{"formula": "Mn-Au compound MnAu", "sg": "P4/mmm, tetragonal", "xc": "DFT (PBE)", "magnetic moment per atom [μ_B/atom]": 0.00}
{"formula": "Fe-Ga compound Fe2Ga5", "sg": "P4/mbm, tetragonal", "xc": "r2SCAN meta-GGA", "maximum magnetic moment on an individual atom [μB]": 2.52, "μ_0M_s [T]": 0.00, "absolute DOS spin polarization at E_F [%]": 0.0, "energy gain of the FM state over the most stable alternative spin configuration [meV per magnetic atom]": -27}
{"formula": "BaSrCoWO6", "sg": "F-43m, cubic", "xc": "r2SCAN+U", "magnetic moment per atom [μ_B/atom]": 0.00}
{"formula": "Cu2CdSiSe4", "sg": "I-4, tetragonal", "xc": "HSEsol", "ΔE_f [eV/atom]": -0.51}
{"formula": "Cu4TiSe4", "sg": "P-43m", "xc": "DD-r2SCANH with spin-orbit coupling", "theoretical E_gap [eV]": 2.05, "expt.": "smallest direct gap = 1.35 eV (cubic, Cu-disordered, powder, UV-Vis spectrophotometry)"}
{"formula": "K2Co2O5 (potassium cobalt oxide)", "sg": "C2/m, monoclinic", "xc": "r2SCAN+U", "ΔE_f [eV/atom]": -1.18}
{"formula": "GdPt2Si", "sg": "Pnma", "case": "temperature: 1200", "xc": "PET-OMat, by classical dynamics at 300 K", "linear thermal expansion coefficient at room temperature from molecular dynamics with a universal interatomic potential [ppm/°C]": 13.9}
{"formula": "NaFeO3 (sodium iron oxide)", "sg": "Pnma, orthorhombic", "xc": "DFT (PBE)", "volume [Å³/atom]": 9.8}
{"formula": "RbLu2AsS2", "sg": "P-3m1, trigonal", "xc": "r2SCAN meta-GGA", "ΔE for S(s) release [eV/atom]": 4.15, "first-step mass loss due to S release [%]": 5.6}
{"formula": "ThVO4F", "sg": "P21/c", "xc": "r2SCAN meta-GGA", "magnetic moment per atom [μ_B/atom]": 0.00}
{"formula": "NaPF6", "sg": "P42/mcm, tetragonal", "xc": "r2SCAN meta-GGA", "crystallographic density D_x [g cm⁻³]": 3.02, "E_coh per atom [eV/atom]": 4.15, "expt.": "NaPF6 (Fm-3m): density = 2.369 g/cm³ (298 K)"}
{"formula": "Sr3Ga2P4", "sg": "C2/c", "case": "gap: HSE06, wavelength: 589, thickness: 500", "xc": "r2SCAN+rVV10", "theoretical Kane energy parameter of the lowest vertical band-to-band transition [eV]": 0.27}
{"formula": "Fe2GaGe (iron gallium germanide)", "sg": "I4/mmm, tetragonal", "xc": "r2SCAN meta-GGA", "magnetic moment per atom [μ_B/atom]": 1.35}
{"formula": "NbOCl2", "sg": "C2/m, monoclinic", "xc": "HSE06 hybrid DFT", "theoretical E_gap [eV]": 1.64}
{"formula": "Ca2ScTe3 (calcium scandium telluride)", "sg": "P63/mcm, hexagonal", "xc": "DFT (PBE)", "volume [Å³/atom]": 30.3}
{"formula": "CaRh2PtB2 (calcium rhodium platinum boride)", "sg": "Cmmm, orthorhombic", "xc": "the learned potential PET-MAD, at its own relaxed structure and not DFT's", "equilibrium volume V_0 from a machine-learned potential [Å³/atom]": 13.35, "formation energy predicted by a machine-learning potential [eV/atom]": -0.691, "MLIP-predicted energy above the convex hull of competing phases [meV per atom]": 26}
{"formula": "CsCu3Se2 (cesium copper selenide)", "sg": "C2, monoclinic", "xc": "HSE06 hybrid DFT", "volume [Å³/atom]": 34.2}
{"formula": "WRe2O6 (tungsten rhenium oxide)", "sg": "Pbcn, orthorhombic", "xc": "r2SCAN meta-GGA", "maximum magnetic moment on an individual atom [μB]": 0.36, "μ_0M_s [T]": 0.00, "absolute DOS spin polarization at E_F [%]": 0.0, "energy gain of the FM state over the most stable alternative spin configuration [meV per magnetic atom]": -18}
{"formula": "metamunirite (NaVO3)", "xc": "r2SCAN+rVV10", "crystallographic density D_x [g cm⁻³]": 3.06, "energy relative to competing phases [meV per atom]": 8, "E_coh per atom [eV/atom]": 5.43, "expt.": "density = 2.92 g/cm³ (β, metamunirite, calculated from unit cell, X-ray)"}
{"formula": "LaRh3Ge2 (lanthanum rhodium germanide)", "sg": "Imma, orthorhombic", "xc": "r2SCAN meta-GGA", "volume [Å³/atom]": 17.4}
{"formula": "KNaHgTe2", "sg": "P2/m", "xc": "r2SCAN meta-GGA", "crystallographic density D_x [g cm⁻³]": 4.94, "energy relative to competing phases [meV per atom]": 0, "E_coh per atom [eV/atom]": 2.22}
{"formula": "ZnCo3O4 (zinc cobalt oxide)", "sg": "Pm, monoclinic", "xc": "r2SCAN+U", "ΔE_f [eV/atom]": -1.35}
{"formula": "CeZrF7 (cerium zirconium fluoride)", "sg": "P21, monoclinic", "xc": "r2SCAN+U", "remark": "the magnetic order is undecided", "maximum magnetic moment on an individual atom [μB]": 0.94, "μ_0M_s [T]": 0.08, "energy gain of the FM state over the most stable alternative spin configuration [meV per magnetic atom]": 0.0}
{"formula": "AgRuF6", "sg": "R-3", "xc": "r2SCAN meta-GGA", "crystallographic density D_x [g cm⁻³]": 5.24, "energy relative to competing phases [meV per atom]": 22, "E_coh per atom [eV/atom]": 3.63}